{"formula": "L12 TaRh3", "xc": "DFT-PBEsol", "E_form [eV atom⁻¹]": -0.62}
{"formula": "monoclinic tantalum trichloride", "sg": "C2/m", "xc": "DFT (LDA)", "average volume per atom [Å3/atom]": 21.4, "lab value": "TaCl3 (Fd-3m): volume 41.17 Å³/atom (diffraction)"}
{"formula": "cubic ScNi2", "sg": "Fd-3m", "xc": "optB88-vdW", "unit-cell parameter a [Å]": 6.885, "lab value": "a = 6.906 Å (diffraction)"}
{"formula": "Nb", "sg": "Im-3m", "xc": "DFT-r2SCAN", "unit-cell parameter a [Å]": 3.302, "lab value": "a = 3.3 Å (293 K, X-ray diffraction)"}
{"formula": "orthorhombic samarium scandate", "sg": "Pnma", "xc": "r2SCAN+D4", "remark": "4f levels left out", "calculated energy gap [eV]": 5.01, "lab value": "SmScO3 (Pnma): band gap 5.55 eV (film, ellipsometry)"}
{"formula": "Fe2(SeO3)3", "sg": "P63/m", "xc": "r2SCAN+rVV10", "remark": "in its own antiferromagnetic order", "magnetization M [Bohr magnetons per atom]": 0.00}
{"formula": "alpha-titanium", "sg": "P6_3/mmc", "xc": "AM05", "longitudinal sound speed c_l [km/s]": 6.19, "S-wave velocity V_S [km/s]": 3.16, "T_D [K]": 411, "lab value": "longitudinal speed of sound 5.99 km/s (298 K), transverse speed of sound 3.1 km/s (isotropic), Debye temperature 425 K (calorimetric, low-temperature specific heat)"}
{"formula": "orthorhombic Cs2Cd3Te4", "sg": "Ibam", "xc": "r2SCANh", "calculated min. direct gap [eV]": 2.66, "lab value": "band gap 2.45 eV (single crystal, direct, undoped)"}
{"formula": "LaVO4", "sg": "P21/c", "xc": "BLYP", "unit-cell parameter a [Å]": 6.864, "cell parameter along the b axis [Å]": 7.424, "length of lattice vector c [Å]": 8.568, "lattice parameter β [°]": 125.64, "lab value": "b = 7.283 Å (powder XRD at ambient pressure, on the paper's own axes)"}
{"formula": "tetragonal NbIr", "sg": "P4/mmm", "xc": "LAK", "E_form [eV atom⁻¹]": -0.63}
{"formula": "C15 HoRh2", "xc": "HSE06+D3", "E_form [eV atom⁻¹]": -0.91}
{"formula": "cubanite (CuFe2S3)", "sg": "Pnma", "xc": "BLYP", "μ_spin(Fe) [Bohr magnetons]": 2.86, "lab value": "ordered moment 3.2 μB (for Fe, roughly)"}
{"formula": "tetragonal mercury indium selenide", "sg": "I-4", "xc": "BEEF-vdW", "average volume per atom [Å3/atom]": 31.2, "lab value": "volume 28.00 Å³/atom (diffraction)"}
{"formula": "sillenite Bi12GeO20", "case": "on the r2SCAN+rVV10 structure", "xc": "DFT-r2SCAN", "remark": "of the electrons alone, at long wavelengths", "refractive index n": 2.41, "optical birefringence": 0.000, "lab value": "refractive index 2.55"}
{"formula": "rocksalt rubidium iodide", "xc": "HSEsol", "calculated min. direct gap [eV]": 4.79, "lab value": "band gap 6.0 eV (rocksalt, 80 K, direct, Γ15(3/2)-Γ1 interband threshold, optical absorption)"}
{"formula": "cubic triiron aluminide", "sg": "Fm-3m", "xc": "DFT-r2SCAN", "μ_spin(Fe) [Bohr magnetons]": 2.64, "lab value": "ordered moment 1.46 μB (D03, for Fe, Fe1 site)"}
{"formula": "CoBr2", "sg": "P-3m1", "case": "on the r2SCAN+U+rVV10 structure", "xc": "DFT-HSE06", "remark": "on the structure from r²SCAN+U+rVV10", "optical dielectric constant": 4.05}
{"formula": "Cs2NaBiCl6", "sg": "Fm-3m", "xc": "DFT-HSE06", "unit-cell parameter a [Å]": 10.980, "lab value": "a = 10.839 Å (cubic double perovskite, single crystal, 300 K, X-ray diffraction)"}
{"formula": "cubic aluminum", "sg": "Fm-3m", "xc": "DFT-r2SCAN", "unit-cell parameter a [Å]": 3.987, "lab value": "a = 4.05 Å (fcc, 298 K, X-ray diffraction)"}
{"formula": "monoclinic tungsten tetrachloride", "sg": "C2/m", "xc": "rVV10", "average volume per atom [Å3/atom]": 23.2}
{"formula": "monoclinic Li2SO4·H2O", "sg": "P2_1", "xc": "DFT-PBE", "optical dielectric constant": 2.22}
{"formula": "HoAu3", "sg": "Pmmn", "xc": "PBE0", "average volume per atom [Å3/atom]": 19.6, "lab value": "volume 19.13 Å³/atom (diffraction)"}
{"formula": "orthorhombic Ba2HgS5", "sg": "Pnma", "xc": "revPBE", "calculated min. direct gap [eV]": 1.69}
{"formula": "marcasite-type iron diselenide", "sg": "Pnnm", "xc": "rev-vdW-DF2", "μ_spin(Fe) [Bohr magnetons]": 0.00}